Simulation summary

Q: What does PBEsol give for tetragonal LaIrSb [I41md]?
A: The ΔE_f is -0.80 eV per atom.

Task: estimate the PBEsol result for rhombohedral K3CuC4N4 [R3c].
Answer: ΔE_f -0.21 eV per atom

Q: What does PBEsol give for Al3Ni2 [Cmmm]?
A: The ΔE_f is -0.54 eV per atom.
Experimentally, Al3Ni2 (P-3m1) has a formation enthalpy of -67.5 kcal/mol (298 K).

Q: What does PBEsol give for orthorhombic YZrCu2 [Amm2]?
A: The ΔE_f is -0.13 eV per atom.

Q: What does r2SCAN+SOC give for AlB2-type BaGa2?
A: The ΔE_f is -0.58 eV per atom.

Q: What does LDA give for orthorhombic In3PSb2 [Pmm2] (remark: doubtful: it includes the strain energy of another functional's geometry)?
A: The ΔE_f is -0.10 eV per atom.

Q: What does PET-OMat-S (machine-learned potential) give for MgIn2ZrN4 [I-42m]?
A: The ΔE_f is -0.61 eV per atom.

Task: estimate the LDA result for tetragonal Mg3Zr [P4/mmm].
Answer: ΔE_f 0.00 eV per atom

Task: estimate the SevenNet-0 (machine-learned potential) result for tetragonal Ca2Ag2SeTeF2 [P4mm].
Answer: ΔE_f -1.92 eV per atom

Task: estimate the r²SCAN result for trigonal LiAlSe2 [P-3m1].
Answer: ΔE_f -1.19 eV per atom

Task: estimate the r²SCAN result for orthorhombic TaW4N5 [Amm2].
Answer: ΔE_f -0.39 eV per atom

Task: estimate the r²SCAN result for monoclinic TiSi2O6 [C2].
Answer: ΔE_f -3.10 eV per atom

Q: What does r²SCAN give for rhombohedral InGa3AlP5 [R3m]?
A: The ΔE_f is -0.51 eV per atom.

Task: estimate the r2SCAN+SOC result for ScZrSi2Bi2 [P4mm].
Answer: ΔE_f -0.39 eV per atom

Q: What does PBEsol give for monoclinic Ca3Ga2As4 [C2/c]?
A: The ΔE_f is -0.86 eV per atom.

Q: What does HSE06 give for YNiP2 [I-4m2]?
A: The ΔE_f is -1.15 eV per atom.

Task: estimate the r²SCAN result for Fe2SnGe [Fm-3m].
Answer: ΔE_f 0.54 eV per atom

Task: estimate the PBEsol result for trigonal FeMo3Al2 [P3m1] (remark: not the ground state).
Answer: ΔE_f -0.08 eV per atom

Q: What does r²SCAN give for tetragonal MoCo3 [I4/mmm] (remark: doubtful)?
A: The ΔE_f is 0.15 eV per atom.
When MoCo3 (P63/mmc) is measured, the formation enthalpy is -21.2 kJ/mol (298 K, solid-electrolyte emf data).

Q: What does PBEsol give for monoclinic RbCs4F5 [C2/m]?
A: The ΔE_f is -2.66 eV per atom.

Task: estimate the PBEsol result for cubic RhNi7 [Fm-3m].
Answer: ΔE_f 0.03 eV per atom

Task: estimate the TM result for tetragonal ScAgTe2 [P-421m].
Answer: ΔE_f -0.79 eV per atom

Q: What does LDA give for monoclinic GaAl3N3P [Cm] (remark: doubtful: it includes the strain energy of another functional's geometry)?
A: The ΔE_f is -0.97 eV per atom.

Q: What does PBEsol give for triclinic Ag2Zn2In2Se5S [P1] (remark: doubtful: it relaxed to a cell whose proportions differ from the given one's by over 8%)?
A: The ΔE_f is -0.47 eV per atom.

Q: What does SCAN+rVV10 give for orthorhombic Cu2ZnSiS2Se2 [Fmm2] (remark: doubtful: it includes the strain energy of another functional's geometry)?
A: The ΔE_f is -0.56 eV per atom.

Q: What does LDA give for monoclinic TaNb3Pt [Cm] (remark: doubtful: it includes the strain energy of another functional's geometry)?
A: The ΔE_f is -0.25 eV per atom.

Q: What does PET-MAD-S 1.6 (machine-learned potential) give for hexagonal Au5In [P-6m2]?
A: The ΔE_f is 0.02 eV per atom.

Q: What does r²SCAN give for K4Pd2SO5 [Cm]?
A: The ΔE_f is -0.93 eV per atom.

Task: estimate the r²SCAN result for MgNiCu [Imma].
Answer: ΔE_f -0.13 eV per atom

Task: estimate the optPBE-vdW result for tetragonal PdAuAgCu [I-4m2].
Answer: ΔE_f -0.08 eV per atom

Q: What does MS-PBEl give for tetragonal PtPdAgAl [P4mm]?
A: The ΔE_f is -0.67 eV per atom.

Task: estimate the PBEsol result for orthorhombic FeRu3Al8 [Immm] (remark: doubtful: it relaxed to a cell whose proportions differ from the given one's by over 8%).
Answer: ΔE_f -0.58 eV per atom